Computed values

crystal, symmetry, system, observed, theory, remark, result
GaInSeTe, "R3m, No. 160", "sheet, 2L", -, HSE06@PBE, -, theoretical band gap 1.61 eV
Al2GaInO6, "Cm, No. 8", -, -, MACE-MPA-0+D3(BJ) (machine-learned potential), -, bulk modulus 148 GPa
NbTi2Hf2C3N2, "Imm2, No. 44", -, -, DFT-LDA, -, theoretical band gap 0.00 eV
fluorite-type TiH2, -, "(111) slab, film thickness 15.3 Å", -, r2SCAN meta-GGA, -, density of states within about 0.2 eV of the Fermi level 0.610 states/eV per atom
rock-salt SrSe, "Fm-3m, No. 225", "(110) slab, film thickness 8.8 Å", -, GGA-PBEsol, -, ionization potential 4.22 eV
MoTiS2Se2, "P-6m2, No. 187", "N_S, substitution level 1/8", -, PBE+D3(BJ), -, substitution energy 1.43 eV
Al, "Fm-3m, No. 225", "(001) slab, film thickness 4.0 Å", Al (Fm-3m): mean surface energy 0.98 J/m², WC, doubtful: it includes the strain energy of another functional's geometry, surface energy 1.13 J/m²
TaZrC2, "R-3m, No. 166", "P_C, substitution level 1/14", -, PET-OMAD-S (machine-learned potential), -, substitution energy 0.96 eV
L12 TiZn3, Pm-3m, "(111) surface, 6.7 Å film", -, GGA-PBEsol, -, mean distance to the nearest neighbour 2.680 Å; distance between the film's outermost nuclei 4.467 Å; shortest distance between two atoms 2.651 Å
PdCd3, Pm-3m, "Pt substituting for Pd, 1 in 8", -, SCAN, -, density of states within about 0.4 eV of the Fermi level 0.307 states/eV per atom
TiHf2Se6, "C2/m, No. 12", "sheet, 2L", -, PBE+D3(BJ), doubtful, density of states within about 0.2 eV of the Fermi level 0.129 states/eV per atom
ordered W0.5Mo0.5Se2, "Pmma, No. 51", "sheet, number of layers: 1", "bulk W0.5Mo0.5Se2 (alloy, P63/mmc): smallest direct gap 1.6 eV (80 K, reflectance)", HSE06@PBE, -, theoretical smallest direct gap 1.903 eV
AsPS3, "P21/c, No. 14", -, -, HSE06@PBE, -, theoretical smallest direct gap 2.870 eV
monteponite (CdO), -, "H_O, substitution level 1/16", "undoped CdO (rocksalt, Fm-3m): band gap 0.84 eV (300 K, indirect)", GGA-PBE, -, theoretical widest gap near the Fermi level 0.438 eV; theoretical gap between filled and empty levels 0.000 eV
Sb2S3, -, "sheet, -0.5% in-plane biaxial strain", -, GGA-PBE, -, theoretical widest gap near the Fermi level 0.867 eV; theoretical gap between filled and empty levels 0.867 eV
wurtzite GaP, "P63mc, No. 186", "(10-10) slab, film thickness 6.7 Å", "GaP (wurtzite, P63mc): band gap 2.13 eV (nanostructure, 4 K)", PBE+D3(BJ), -, theoretical smallest direct gap 1.628 eV
In3Sc6Y6SiN14, "Cm, No. 8", -, -, GGA-PBEsol, "doubtful: the moment doesn't fit the electron count, so bands are partly filled on this k-mesh", largest spin moment on one atom 0.159 μB
ZnHgCdTe3, "Imm2, No. 44", "(100) slab, film thickness 9.0 Å", -, GGA-PBEsol, -, electron affinity 3.93 eV
rock-salt LaAs, -, "(001) slab, film thickness 6.1 Å", -, revPBE, -, work function 3.26 eV
CsICl2, "R-3m, No. 166", "(11-20) slab, film thickness 15.0 Å", -, DFT-LDA, -, surface energy 0.14 J/m²
BiIn2, "P-6m2, No. 187", "(11-20) slab, film thickness 10.9 Å", -, GGA-PBE, -, work function 3.79 eV
Ti2CSi, P21/m, -, -, PET-OMAD-S (machine-learned potential), -, lowest optical phonon at the zone centre (negative if imaginary) 185.9 cm⁻¹
Ta2VSi6, C222, -, -, GGA-PBEsol, -, volume 13.8 Å³ per atom
C14 Mg2Sr, -, "(10-10) slab, film thickness 11.2 Å", -, GGA-PBE, -, work function 2.77 eV